MgSbO<sub>2</sub>F (space group P2<sub>1</sub>/m, #11), -2% uniaxial strain along [001]; r2SCAN+rVV10; calculated band gap: 3.73 eV
SrCaLa<sub>2</sub>Rh (space group P4/mmm, #123); DFT-PBEsol; calculated band gap: 0.00 eV
WMoS<sub>3</sub>Se (space group Cm, #8); r2SCAN+D3(BJ); calculated band gap: 1.06 eV
ordered In<sub>0.6</sub>Al<sub>0.4</sub>P (space group I-4m2, #119), +1% biaxial strain in the (001) plane; hybrid DFT (HSE06); calculated band gap: 2.06 eV [measured: In0.6Al0.4P (alloy, P63mc): band gap = 2.23 eV (nanostructure, 300 K, photoluminescence)]
monoclinic RbK2InCl4 (space group P2/m, no. 10), -1.5% (001) biaxial strain; HISS; calculated band gap: 4.58 eV
Zr<sub>2</sub>S<sub>2</sub>SeTe (space group P3m1, #156); HSE06+D3(BJ); calculated band gap: 0.00 eV
LuScB<sub>2</sub>O<sub>6</sub> (space group R-3, #148), -1% uniaxial strain along [0001]; hybrid DFT (HSE06); calculated band gap: 6.60 eV
Ta<sub>2</sub>MoSi<sub>2</sub> (space group P4/mbm, #127); PBEsol+DMFT; calculated band gap: 0.00 eV
Föppl-structure LiO, -0.5% uniaxial strain along [11-20]; WC; calculated band gap: 2.05 eV [measured: unstrained LiO (P63/mmc): optical gap = 3.0 eV (powder, 295 K, UV/Vis diffuse reflectance)]
CaIrO3-type MgSiO<sub>3</sub>, -1% uniaxial strain along [010]; DFT-PBEsol; calculated band gap: 5.04 eV [measured: unstrained MgSiO3 (enstatite, Pbca): band gap = 8.8 eV (300 K, normal-incidence specular reflectance)]
chalcopyrite CuGaS<sub>2</sub> (space group I-42d, #122), -3% uniaxial strain along [110], other dimensions held; GLLB-SC; calculated band gap: 2.35 eV [measured: unstrained CuGaS2 (I-42d): band gap = 2.46 eV (single crystal, 110 K, direct, A transition, E parallel c, stoichiometric yellow crystal, reflection)]
zinc-blende Si<sub>0.5</sub>Ge<sub>0.5</sub>, +1.5% uniaxial strain along [110]; hybrid DFT (HSE06); calculated band gap: 0.99 eV [measured: Si0.5Ge0.5 (alloy, amorphous): optical gap = 1.45 eV (film, hydrogenated a-Si,Ge:H, about 50 at.% Ge, glow discharge, Tauc plot)]
MgIn<sub>2</sub>Se<sub>4</sub> (space group Fd-3m, #227); DFT (LDA); calculated band gap: 0.74 eV
BaCaHf<sub>2</sub>O<sub>6</sub> (space group Imm2, #44), on the lattice of SrCaHf2O6; evGW0@r2SCAN; calculated band gap: 6.19 eV
anatase TiO2 (space group I41/amd), +0.8% uniaxial strain along [001]; hybrid DFT (HSE06); calculated band gap: 3.74 eV [measured: unstrained TiO2 (anatase, I41/amd): band gap = 3.2 eV (bulk)]
Na2GeN2 (space group I4/mmm), -1.5% biaxial strain in the (100) plane; hybrid DFT (HSE06); calculated band gap: 1.44 eV